First-principles data

crystal & symmetry & method & cell volume per atom [Å3/atom] & measured \\
\hline
lanthanum gallium molybdenum oxide (LaGaMoO$_6$) & P2$_1$/m & r²SCAN & 12.7 & - \\
Mn-Ga-Al compound Mn$_9$Ga$_4$Al$_3$ & P4/mmm & r²SCAN & 14.0 & - \\
thulium scandium sulfide (Tm$_3$ScS$_6$) & Ia$\bar{3}$ & r²SCAN & 23.6 & - \\
neodymium orthoferrite & R$\bar{3}$c & r2SCAN+U & 11.8 & NdFeO3 (Pnma): volume = 11.82 Å³/atom (293 K, diffraction) \\
zirconium tungsten oxide (ZrW$_2$O$_7$) & C2/c & r2SCAN+rVV10 & 12.0 & - \\
Ti2SnO6 & P21/c & r2SCAN+rVV10 & 10.8 & - \\
calcium zirconium carbide (CaZr$_5$C$_3$) & P3m1 & r²SCAN & 18.3 & - \\
tantalum molybdenum nitride (TaMo$_2$N$_5$) & Pca2$_1$ & r²SCAN & 10.5 & - \\
Ge$_5$Se$_4$S & R$\bar{3}$m & r2SCAN+rVV10 & 23.2 & - \\
lithium ozonide & Imm2 & r2SCAN+rVV10 & 9.5 & volume = 9.78 Å³/atom (diffraction) \\
BAsO3Se & R3 & r2SCAN+rVV10 & 17.8 & - \\
La2In3N5 & Pmn21 & r²SCAN & 16.9 & - \\